trigonal MgZn$_{3}$O$_{4}$ (P3m1), (11$\bar{2}$0) surface, d$_{slab}$ = 6.6 Å by r²SCAN+rVV10 -> calculated lowest direct bandgap 2.204 eV [lab value: Mg0.25Zn0.75O (alloy, wurtzite, P63mc): band gap 3.8 eV (film, 300 K, optical absorption)]
tetragonal ZnCd$_{3}$Se$_{4}$ (I$\bar{4}$2m), ultrathin sheet, 3 layers thick by HSE06@PBE -> calculated lowest direct bandgap 1.905 eV
BSbO4 (I-4), (100) surface, 7.2 Å film by HSE06@PBE -> calculated lowest direct bandgap 4.915 eV
orthorhombic GeSiO$_{4}$ (Pmn2$_{1}$), (100) surface, d$_{slab}$ = 7.0 Å by HSE06@PBE -> calculated lowest direct bandgap 2.909 eV
SiH (P-3m1), sheet, 3 layers by PBE0@PBE (remark: doubtful: differences from other cells or methods may come from unequal k-meshes, smearings or other settings) -> calculated lowest direct bandgap 3.667 eV
tetragonal YSc$_{2}$N$_{3}$ (I4/mmm), (110) surface, d$_{slab}$ = 9.3 Å by HSE06 hybrid DFT -> calculated lowest direct bandgap 0.999 eV
rhombohedral GeBiSbS$_{4}$ (R3m), ultrathin sheet, layer count 1 by rev-vdW-DF2 -> calculated lowest direct bandgap 1.072 eV
trigonal In$_{2}$AlP$_{2}$As (P3m1) by GGA-PBEsol -> calculated lowest direct bandgap 0.649 eV
rhombohedral NaHFCl (R3m), (11$\bar{2}$0) surface, d$_{slab}$ = 6.1 Å by PW91 -> calculated lowest direct bandgap 4.968 eV
SnSiO4 (Pmn21) by DFT-LDA -> calculated lowest direct bandgap 2.307 eV
rhombohedral Al$_{2}$CS (R3m), (11$\bar{2}$0) surface, d$_{slab}$ = 5.2 Å by r2SCAN meta-GGA -> calculated lowest direct bandgap 0.309 eV
HgS, (110) thin film, thickness ≈ 12 Å, Se substituted for the outermost S by WC -> calculated lowest direct bandgap 0.354 eV
trigonal WMoN$_{2}$ (P3m1), (11$\bar{2}$0) surface, d$_{slab}$ = 5.8 Å by GGA-PBEsol (remark: doubtful: the gap is so narrow that the bands may be crossed or inverted) -> calculated lowest direct bandgap 0.176 eV
rhombohedral CdZnSSe (R3m), (11$\bar{2}$0) surface, d$_{slab}$ = 8.1 Å by HSE06 hybrid DFT -> calculated lowest direct bandgap 2.855 eV [lab value: Cd0.5Zn0.5S0.5Se0.5 (wurtzite, P63mc): band gap 2.43 eV (film, 300 K, optical transmission)]
MoSeTe (R3m) by r2SCAN meta-GGA -> calculated lowest direct bandgap 1.381 eV
rhombohedral InSbSe$_{3}$ (R3m) by HSE06 hybrid DFT -> calculated lowest direct bandgap 0.720 eV [lab value: InSbSe3 (Pnma): band gap 0.92 eV (optical measurement)]
trigonal Sc$_{2}$Ge$_{2}$S$_{5}$ (P$\bar{3}$m1), ultrathin sheet, layer count 1 by DFT-LDA -> calculated lowest direct bandgap 0.959 eV
Rb2PdC2 (P-3m1), (11-20) surface, 10.9 Å film by HSE06 hybrid DFT -> calculated lowest direct bandgap 2.055 eV [lab value: bulk Rb2PdC2 (P-3m1): smallest direct gap 2.77 eV (powder, diffuse reflectance)]
monoclinic PtSSe (C2/m), ultrathin sheet, 3 layers thick by DFT-LDA -> calculated lowest direct bandgap 0.636 eV
trigonal GaAl$_{2}$PAs$_{2}$ (P3m1), (11$\bar{2}$0) surface, d$_{slab}$ = 5.9 Å by GGA-PBEsol -> calculated lowest direct bandgap 0.411 eV
monoclinic RbGeCl$_{3}$ (P2$_{1}$/m) by HSE06@PBE -> calculated lowest direct bandgap 4.533 eV [lab value: optical gap 3.9 eV (powder, UV-visible absorption edge)]
anatase (TiO$_{2}$), (110) surface, d$_{slab}$ = 6.7 Å by HSE06 hybrid DFT -> calculated lowest direct bandgap 3.776 eV [lab value: bulk TiO2 (anatase, I41/amd): smallest direct gap 3.5 eV]
rhombohedral LiYNCl (R3m), (11$\bar{2}$0) surface, d$_{slab}$ = 3.5 Å by HSE06@PBE -> calculated lowest direct bandgap 2.855 eV
cubic diamond (C), (111) surface, H-capped slab of thickness 6.2 Å by GGA-PBE (remark: doubtful) -> calculated lowest direct bandgap 3.637 eV [lab value: bulk C (diamond, Fd-3m): smallest direct gap 7.3 eV (298 K)]